Simulation summary

Sn9C (Cm) | r2SCAN (remark: doubtful: it includes the strain energy of another functional's geometry) | energy of formation 0.30 eV/atom
SnZrSe4 (I-4), +2% biaxial strain in the (001) plane | r2SCAN | strain normal to the (001) plane -2.165 %
ordered Cd0.125Zn0.875S (P3m1), applied [0001]–[1-100] shear of +5.4% | HSE06@PBE | calculated smallest direct gap 2.549 eV
Al2Ga4P3Sb3 (Pm) | PET-OMat-S (machine-learned potential) | energy of formation -0.24 eV/atom
B2AlP2As (P3m1), under uniaxial strain of +2.4% in the [0001] direction, other dimensions fixed | PBE0 | calculated band gap 1.82 eV
H12CuPbN2O6 (P-1) | vdW-DF-C09 | largest spin moment on one atom 0.554 μB
HfTaC2 (R-3m) | PBE | volume 11.8 Å³/atom
CoCu (P-6m2) | PET-OMat-S (machine-learned potential) | energy of formation 0.15 eV/atom
MoSSe (P63mc) | HSE06@PBE | calculated band gap 1.11 eV; vs measured: MoSSe (Janus 1H monolayer, P3m1): optical gap = 1.75 eV (monolayer, 77 K, photoluminescence)
FeBi2ScO6 (R3), +1.5% uniaxial strain parallel to [0001] | optB88-vdW (remark: not the ground state) | largest spin moment on one atom 3.928 μB
ordered Ta0.375Nb0.625N (P3m1), (0001) biaxial strain, ε = +1.5% | r2SCAN | calculated band gap 0.00 eV
ordered Ga0.5Al0.5Bi (Pmc21) | AM05 (remark: doubtful) | density of states within about 0.2 eV of the Fermi level 0.036 states/eV per atom
RuZr6HfN8 (P2/m) | PBEsol | density 8.498 g/cm³ | mean distance to the nearest neighbour 2.219 Å | lattice constant a 5.513 Å | lattice constant b 3.214 Å | lattice constant c 10.51 Å | β of the conventional cell 99.75 °
HfAl2BaO6 (R32) | SevenNet-l3i5 (machine-learned potential) | lowest optical phonon at the zone centre (negative if imaginary) -242.8 cm⁻¹
Ti2WZrC4 (R-3m), (0001) biaxial strain, ε = -1.5% | revPBE | density of states within about 0.2 eV of the Fermi level 0.256 states/eV per atom
ordered Ga0.5Al1.5O3 (Cm), -0.8% uniaxial strain parallel to [001] | PBE | mean electron mass 0.35 m_e
CuMg3Cl8, atomically thin sheet, in-plane εxx = εyy = +1.6% | PBE | work function 6.91 eV
CuPt-ordered GaAlAs2 (R3m), +1.5% uniaxial strain along [1-100] | GFN1-xTB (tight binding) | lowest optical phonon at the zone centre (negative if imaginary) 43.00 cm⁻¹
Ta2Co (I4/mcm) | LAK | density of states within about 0.2 eV of the Fermi level 0.828 states/eV per atom
2H-tantalum disulphide | r²SCAN+rVV10 | volume 19.4 Å³/atom; vs measured: volume = 19.18 Å³/atom (diffraction)
Rh2ThSi2 (I4/mmm), (100) biaxial strain, ε = +1.2% | PET-OMat-S (machine-learned potential) | lowest optical phonon at the zone centre (negative if imaginary) 104.6 cm⁻¹
Pt6MgSrO8 (Pm-3) | LDA (remark: doubtful: it includes the strain energy of another functional's geometry) | energy of formation -1.22 eV/atom
cadmium monoxide (P4/nmm) | rVV10 | density 7.261 g/cm³ | mean distance to the nearest neighbour 2.278 Å | lattice constant a 4.251 Å | lattice constant c 3.251 Å | mean distance from the Cd site to its 4 nearest neighbours 2.278 Å; vs measured: CdO (Fm-3m): density = 8.15 g/cm³ (293 K, crystalline)
CaSrTi2O6 (Pmm2), -1% biaxial strain in the (001) plane | PBE | volume 12.4 Å³/atom